Calculated properties

Sn2TiTe3Se3 (P1) by rev-vdW-DF2 => computed Eg 0.00 eV
Bi4Sb2S2Te7, Cd dopant on a Bi site (Cd_Bi) (site 2 of 4) in a sheet, x_Cd = 12.5% by r²SCAN => thickness d from the bottommost to the topmost atom 7.692 Å, mean dopant-site bond length (CN = 6) 2.989 Å, per-atom area change ΔA/A0 -0.196 %
Ti3Sn, (110) film, ~10 Å thick, outermost Sn replaced by Si by LDA => electronic DOS in a window of about ±0.2 eV centered on the Fermi energy 1.311 states/eV per atom, maximum atom-resolved spin moment 0.000 Bohr magnetons
Li4TeO5 (P-1, #2), F dopant on an O site (F_O) (site 5 of 5), substituted fraction x = 1/20 by r²SCAN => substitution energy E_sub -0.18 eV
K2PtTeSe (C2/m, #12) by GGA-PBEsol => enthalpy of formation -0.82 eV per atom
LaAuAl3Ga3 (P4mm, #99) by r2SCAN-L (remark: doubtful: it includes the strain energy of another functional's geometry) => energy relative to the composition-weighted average of LaAuGa6 and LaAuAl6 in their P4/mmm forms -24.41 meV atom⁻¹
ScHf2NbO8 (C2, #5), N dopant on an O site (N_O) (4-fold site), substituted fraction x = 1/16 by r2SCAN+rVV10 => total magnetization of the cell 1 Bohr magnetons, maximum atom-resolved spin moment 0.546 Bohr magnetons
Sc2BiSe (R-3m), In substituting for Sc, 1 in 14 by MACE-MPA-0 (machine-learned potential) => substitution energy E_sub 2.19 eV
Nb4MoGe3 (I4/mcm) by r²SCAN => computed Eg 0.00 eV
La3Pt4Ge2 (C2/m, #12) by r²SCAN (remark: doubtful: it includes the strain energy of another functional's geometry) => enthalpy of formation -1.17 eV per atom
MoTe2 (P2_1/m, #11) by rVV10 => cell volume per atom 26.7 Å³ per atom; vs experiment: MoTe2 (P63/mmc): volume 24.96 Å³/atom (diffraction)
InGaSe3 (C2/m, #12) by PET-OMat-S+D3(BJ) (machine-learned potential) => minimum optical phonon frequency ω_min at the Γ point (imaginary modes negative) 34.79 cm^-1
Rh2O3(II), (100) slab, 7.2 Å thick layer by r²SCAN => E_surf 1.57 J/m²
IrGa4Al (I4/mcm, #140), Sn dopant on a Ga site (Sn_Ga), substituted fraction x = 1/16 by GGA-PBEsol => substitution energy E_sub 0.07 eV
W2GeSi3(010) surface (Immm, #71), 7.9 Å thick layer by r²SCAN => computed Eg 0.00 eV
Sr2NiO3Cl (P4/nmm) by HISS => net magnetization 0.14 μB per atom
B2 PdAl, Li dopant on an Al site (Li_Al), substituted fraction x = 1/16 by HSE06 (remark: doubtful) => substitution energy E_sub 0.05 eV
MnGe2 (I4/mcm, #140), Co dopant on a Mn site (Co_Mn), substituted fraction x = 1/8 by LDA (remark: doubtful: the result may owe much to the strain of another method's geometry) => total magnetization of the cell 11.65 Bohr magnetons, maximum atom-resolved spin moment 2.517 Bohr magnetons
SrPdAgSi2(100) surface (I-4m2, #119), 4.3 Å thick layer by r2SCAN+rVV10 => electronic DOS in a window of about ±0.2 eV centered on the Fermi energy 0.426 states/eV per atom
Ta3B4 (Immm, #71) by vdW-DF-cx => electronic DOS in a window of about ±0.4 eV centered on the Fermi energy 0.272 states/eV per atom
Nb2RuAl3 (P63/mmc) by r²SCAN => cell parameter a 5.177 Å, cell length c 7.988 Å, ρ 6.588 g/cm^3, ⟨dNN⟩ 2.621 Å, separation of the closest pair of atoms 2.505 Å
beta-GaS (P63/mmc), Zn substituting for S, 25% Zn by rVV10 => computed HOMO-LUMO energy gap ΔEHL 0.000 eV
MnFeSi2 (P4/mmm), Zn substituting for Fe, 1 in 8 by HSE06 => substitution energy E_sub 0.16 eV
Hf2NiSi2(100) surface (P4/mbm, #127), 12.3 Å thick layer by r²SCAN => work function φ 3.68 eV